First-principles data

## Tb2Cu(SO4)2(TeO3)2 (P-1)
r2SCAN meta-GGA results
remark: without LO-TO splitting
maximum zone-center phonon frequency (no LO-TO splitting): 1189 cm^-1

## zinc-blende HgSe (F-43m)
r²SCAN+rVV10 results
remark: without LO-TO splitting
maximum zone-center phonon frequency (no LO-TO splitting): 121 cm^-1
lab value: highest zone-centre phonon = 132 cm⁻¹ (far-infrared reflectivity)

## ErCoO3 (Pnma)
r²SCAN+U results
remark: without LO-TO splitting
maximum zone-center phonon frequency (no LO-TO splitting): 685 cm^-1

## thallium pentasulfide (Tl2S5) (P212121)
r²SCAN+rVV10 results
remark: without LO-TO splitting
maximum zone-center phonon frequency (no LO-TO splitting): 491 cm^-1

## Sr3RhTi2O9 (P-3m1)
r2SCAN meta-GGA results
remark: has imaginary modes; without LO-TO splitting
maximum zone-center phonon frequency (no LO-TO splitting): 821 cm^-1

## beta-iron monoboride (Pnma)
r2SCAN meta-GGA results
remark: without LO-TO splitting
maximum zone-center phonon frequency (no LO-TO splitting): 815 cm^-1

## CaCu3Co4O12 (Im-3)
r²SCAN+U results
remark: without LO-TO splitting
maximum zone-center phonon frequency (no LO-TO splitting): 701 cm^-1

## Ba2P7Br (P21/m)
r²SCAN+rVV10 results
remark: without LO-TO splitting
maximum zone-center phonon frequency (no LO-TO splitting): 480 cm^-1

## Sc3S (Cmcm)
r2SCAN meta-GGA results
remark: without LO-TO splitting
maximum zone-center phonon frequency (no LO-TO splitting): 285 cm^-1

## potassium tetraselenoantimonate (K3SbSe4) (R3c)
r²SCAN+rVV10 results
remark: without LO-TO splitting
maximum zone-center phonon frequency (no LO-TO splitting): 260 cm^-1

## barium cadmium pyrophosphate (BaCdP2O7) (P-1)
r2SCAN meta-GGA results
remark: without LO-TO splitting
maximum zone-center phonon frequency (no LO-TO splitting): 1160 cm^-1

## M-YTaO4 (C2/c)
r2SCAN meta-GGA results
remark: without LO-TO splitting
maximum zone-center phonon frequency (no LO-TO splitting): 820 cm^-1
lab value: highest zone-centre phonon = 825 cm⁻¹ (powder, Raman at room temperature)

## NiV2Te2O10 (P-1)
r²SCAN+U results
remark: without LO-TO splitting
maximum zone-center phonon frequency (no LO-TO splitting): 901 cm^-1

## MgGeF4 (C2)
r²SCAN+rVV10 results
remark: without LO-TO splitting
maximum zone-center phonon frequency (no LO-TO splitting): 566 cm^-1

## Cs2YbCl4 (I4/mmm)
r²SCAN+rVV10 results
remark: without LO-TO splitting
maximum zone-center phonon frequency (no LO-TO splitting): 263 cm^-1

## BaNbO2(AsO4) (P21/c)
r2SCAN meta-GGA results
remark: without LO-TO splitting
maximum zone-center phonon frequency (no LO-TO splitting): 909 cm^-1

## NiCu (P63/mmc)
r2SCAN meta-GGA results
remark: without LO-TO splitting
maximum zone-center phonon frequency (no LO-TO splitting): 289 cm^-1

## beta-MnO2 (P42/mnm)
r²SCAN+U results
remark: without LO-TO splitting
maximum zone-center phonon frequency (no LO-TO splitting): 800 cm^-1
lab value: MnO2 (lambda, delithiated spinel, Fd-3m): highest zone-centre phonon = 640 cm⁻¹ (powder, ex situ Raman mapping)

## CuPtGaO4 (Imma)
r2SCAN meta-GGA results
remark: without LO-TO splitting
maximum zone-center phonon frequency (no LO-TO splitting): 609 cm^-1

## Cs4Fe2O5 (C2/c)
r²SCAN+U results
remark: without LO-TO splitting
maximum zone-center phonon frequency (no LO-TO splitting): 726 cm^-1

## cubic silver oxide
r2SCAN meta-GGA results
remark: without LO-TO splitting
maximum zone-center phonon frequency (no LO-TO splitting): 549 cm^-1
lab value: highest zone-centre phonon = 540 cm⁻¹ (powder, 300 K, far-infrared absorption)

## CoPdTeO6 (P-31c)
r²SCAN+U results
remark: without LO-TO splitting
maximum zone-center phonon frequency (no LO-TO splitting): 683 cm^-1

## BiScIn2O6 (R3)
r2SCAN meta-GGA results
remark: without LO-TO splitting
maximum zone-center phonon frequency (no LO-TO splitting): 596 cm^-1

## CaAu2GeS4 (I222)
r²SCAN+rVV10 results
remark: without LO-TO splitting
maximum zone-center phonon frequency (no LO-TO splitting): 381 cm^-1